formula	symmetry	case	functional	remark	result	lab value
tetragonal Ba2N4TiZr	P4mm	-	GGA-PBEsol	-	atomic volume 17 Å^3/atom	-
tetragonal KLaO6Sn2	P4/mmm	-2.4% uniaxial strain parallel to [100]	HSE06@PBE	-	calculated direct band gap 3.907 eV	-
rhombohedral SSc2Se2	R3m	-	DD-RSH-CAM	-	calculated band-gap energy 2.5 eV	-
monoclinic Br4C	-	under an applied pressure of 2 GPa	r2SCAN+D3(BJ)	-	min. optical phonon freq. at Γ (imag. as negative) 18.79 cm-1	-
tetragonal MgNi2Zr	P42/mmc	-	EAM (force field)	-	bulk modulus K 100 GPa	-
rhombohedral Cu6Ni	R-3	-	GGA-PBEsol	-	elastic stiffness c33 312.7 GPa; elastic stiffness c44 56.04 GPa; Poisson's ratio (Voigt–Reuss–Hill average) 0.336; polycrystalline longitudinal sound velocity 5.323 km/s; speed of sound (shear waves, polycrystal) 2.647 km/s; Debye temperature (elastic) 396.0 K	-
Na2HgMnCl6	R3	spins alternating (10-10) planes	r²SCAN	-	D_calc 3.577 g cm⁻³; mean NN distance 2.582 Å	-
tetragonal LuO4Sb	I41/amd	fixed LuVO4 cell	HSE	doubtful: two programs disagree under PBEsol	mean distance between the antimony site and the 4 closest atoms 1.831 Å	-
TaTiSi4	P2/c	+1.5% biaxial strain in the (100) plane	HSE	-	average DOS within approximately ±0.4 eV of the Fermi level 0.235 states/eV per atom; E_strain 7.308 meV atom⁻¹; average of the two in-plane principal stresses (tension taken as positive) 5.375 GPa	-
monoclinic Al4Se3Te3	Cm	-	MACE-MPA-0 (machine-learned potential)	without LO-TO splitting	highest-frequency Γ mode without LO–TO splitting 382 cm-1	-
monoclinic Cu7Pt5	Cm	biaxial ε∥ = +1.5%, (001) plane	GGA-PBEsol	-	atomic volume 13 Å^3/atom	-
cubic CdMoO6Sr2	Fm-3m	-	r2SCAN+D3(BJ)	-	calculated direct band gap 2.663 eV	-
orthorhombic HgMgTe4Zn2	Amm2	biaxial ε∥ = -1%, (010) plane	CHGNet 0.3.0+D3(BJ) (machine-learned potential)	-	atomic volume 31 Å^3/atom	-
VSnPtTe6	Cm	-	r²SCAN	-	net spin moment 0.2 Bohr magnetons per atom	-
tetragonal Fe2HfIn	P4/mmm	fixed TiFe2In cell	r2SCAN+SOC	-	net spin moment 0.3 Bohr magnetons per atom	-
LiBi	P63/mmc	-	vdW-DF-C09	doubtful	average DOS within approximately ±0.2 eV of the Fermi level 0.395 states/eV per atom	-
hexagonal ClHMg	P63/mmc	biaxial ε∥ = +2.25%, (11-20) plane	LDA	-	calculated band-gap energy 2.5 eV	-
C10F8	P21/c	+2.4% uniaxial strain along [010]	rVV10	-	E_strain 0.102 meV atom⁻¹; σ_uniaxial (tensile > 0) 0.152 GPa	-
orthorhombic B4FeNi7	Cmm2	-	PET-OMat-S (machine-learned potential)	without LO-TO splitting	highest-frequency Γ mode without LO–TO splitting 555 cm-1	-
Fe12NiPd3	Pm-3m	-	SOGGA	-	average DOS within approximately ±0.4 eV of the Fermi level 1.036 states/eV per atom; spin polarisation in the vicinity of the Fermi level -59.49 %; max. atomic spin moment ms 2.797 Bohr magnetons	-
rhombohedral Cd4S5Zn	R3m	biaxial ε∥ = +1.6%, (0001) plane	r²SCAN	-	CBM effective mass 0.16 m_e	-
orthorhombic AlAsGa6Sb6	Imm2	-	PET-OMAD-S (machine-learned potential)	-	shear modulus (VRH average) 27.93 GPa; E_VRH 70.66 GPa; Poisson's ratio (Voigt–Reuss–Hill average) 0.265; empirical-model Hv 4.217 GPa; polycrystalline longitudinal sound velocity 4.036 km/s; speed of sound (shear waves, polycrystal) 2.282 km/s	-
Ta2TiSi3C6	P3m1	-	PET-OMat-S (machine-learned potential)	without LO-TO splitting	highest-frequency Γ mode without LO–TO splitting 758 cm-1	-
tetragonal MnNi4Pt3	P4/mmm	biaxial ε∥ = +1%, (001) plane	PBEsol+DMFT	not the ground state	maximum long-time d-shell magnetic moment in the paramagnetic phase 3.462 Bohr magnetons; maximum short-time (τ = 0) d-shell moment 3.635 Bohr magnetons	-
tetrataenite (FeNi)	-	-	PBEsol+SOC	-	net spin moment 1.6 Bohr magnetons per atom	FeNi (alloy, Fm-3m): saturation moment per atom = 1.64 μB (magnetic induction)
rhombohedral AsIn2Ni3	R-3m	-	LDA	doubtful: it includes the strain energy of another functional's geometry	formation enthalpy -0.2 eV/atom	-
vacancy-ordered double perovskite Cs2PtCl6	Fm-3m	+0.8% uniaxial strain along [110]	GGA-PBEsol	without LO-TO splitting	highest-frequency Γ mode without LO–TO splitting 334 cm-1	unstrained Cs2PtCl6 (Fm-3m): highest zone-centre phonon = 338.9 cm⁻¹ (low-temperature Raman)
trigonal Al6GaP8Sc	P3m1	-	DD-r2SCANH	-	calculated direct band gap 2.887 eV	-
Sc4Sn3Ge	Pmm2	-3% uniaxial strain along [001]	r²SCAN	-	average DOS within approximately ±0.2 eV of the Fermi level 0.548 states/eV per atom; E_strain 11.50 meV atom⁻¹; σ_uniaxial (tensile > 0) -5.385 GPa	-
trigonal As2HfSn2Zr3	P3m1	-	optB88-vdW	-	average DOS within approximately ±0.2 eV of the Fermi level 0.697 states/eV per atom	-
tetragonal La2N2Se2Ti	I4/mmm	-	PET-OMat-S+D3(BJ) (machine-learned potential)	without LO-TO splitting	highest-frequency Γ mode without LO–TO splitting 460 cm-1	-
rhombohedral Ni3SSeTl2	R3m	-	MACE-MPA-0 (machine-learned potential)	-	bulk modulus K 32 GPa	-